graphite (C) in P63/mmc, neutral H interstitial defect, vs. pure elements, 36 atoms/cell by MS2 (remark: doubtful: it includes the strain energy of another functional's geometry) => formation energy 1.49 eV
Ge2ScGaTe5 in P3m1 by DFT (PBE) => N(E) within ~0.4 eV of EF 0.374 states/eV per atom
Heusler Co2MnSi in Fm-3m by DFT (PBE) => magnetic moment per atom 1.25 μB/atom [experimental value: saturation moment per atom 1.24 μB (L2_1)]
MoW2Si6 in Fmmm, (001) surface, thickness t = 13.7 Å by DFT (r2SCAN) => N(E) within ~0.2 eV of EF 0.373 states/eV per atom
ZnMgO2 in R-3m, (11-20) surface, thickness t = 9.0 Å by HSE06@PBE => calculated E_gap 2.88 eV [experimental value: ZnMgO2 (alloy, P63mc): band gap 4.5 eV (film)]
Zn3MgO4 in Cmc21 by AM05 => me* 0.22 m₀
KCl, (110) surface, thickness t = 8.8 Å by DFT (LDA) => surface energy per unit area 0.39 J/m^2 [experimental value: KCl (Fm-3m): mean surface energy 0.11 J/m² (298 K)]
SnGe4Se2Te3 in Cm, neutral Ge antisite on the Se site (site 2 of 2), vs. pure elements, 30 atoms/cell by DFT (LDA) (remark: doubtful: it includes the strain energy of another functional's geometry) => formation energy 1.70 eV
YNaO2 in R-3m by DFT (PBE) => calculated E_gap 4.29 eV
Ti in Fm-3m, (110) surface, 17.2 Å film by DFT (r2SCAN) => calculated E_gap 0.00 eV [experimental value: bulk Ti (P63/mmc): band gap 0 eV (a metal, no gap)]
In2PAs in P3m1, substitutional Se on the P site (site 2 of 3), 1/9 substitution by DFT (PBEsol) => cell length a 4.244 Å, c-axis lattice parameter 20.78 Å, avg. dopant–NN distance (4 neighbors) 2.740 Å, ΔV_atom/V_atom 1.514 %
wurtzite MgTe in P63mc, Bi substituting for Mg, 1 in 18 by HSE06@PBE => calculated maximum gap around the Fermi energy 1.164 eV, calculated HOMO-LUMO gap 0.992 eV, total spin magnetic moment of the cell 1 Bohr magnetons, maximum atom-resolved spin moment 0.234 Bohr magnetons [experimental value: undoped MgTe (β, wurtzite, P63mc): band gap 3.49 eV (direct)]
TaTiSi4 in F222, (110) surface, thickness t = 8.3 Å by DFT (PBE) => work function φ 4.21 eV
TiHfSr2O6 in I4/m by MS2 (remark: doubtful) => me* 0.78 m₀
ZnHg2Cd3Te6 in P3m1, substitutional In on the Hg site (site 2 of 2), In doping level: 25% by DFT (r2SCAN) (remark: doubtful) => total spin magnetic moment of the cell 0.200 Bohr magnetons, maximum atom-resolved spin moment 0.052 Bohr magnetons
Ni4GeSi3 in R3 by DFT (LDA) => formation enthalpy -0.41 eV per atom
SnCuAg2 in Pmm2 by DFT (r2SCAN) => formation enthalpy 0.09 eV per atom
ZrHf3O8 in Pmm2, substitutional Sc on the Hf site (site 1 of 2), 1/6 substitution by DFT (r2SCAN) (remark: doubtful: it includes the strain energy of another functional's geometry) => substitution energy E_sub 3.08 eV
wurtzite InN in P63mc, (11-20) surface, 7.0 Å film by DFT (LDA) => ionization potential (IP) 5.62 eV
Cd2SnSe2Te in P3m1, (11-20) surface, thickness t = 8.4 Å by DFT (PBEsol) => electron affinity 4.13 eV
Co8GeSi7 in R3, substitutional Au on the Co site (site 4 of 4), 1/16 substitution by DFT (PBE) (remark: doubtful: it includes the strain energy of another functional's geometry) => substitution energy E_sub 2.71 eV
cubic PtRb2I6, (111) surface, thickness t = 19.3 Å by DFT (PBEsol) => surface energy per unit area 0.07 J/m^2
Ge3SiO8 in C2/m, neutral missing O atom (site 3 of 3), vs. pure elements, 36 atoms/cell by DFT (PBEsol) => formation energy 4.48 eV
ZnO in P42/mnm by rigid-ion Morse (force field) => cell volume per atom 12.1 Å³/atom [experimental value: ZnO (P63mc): volume 11.90 Å³/atom (298 K, diffraction)]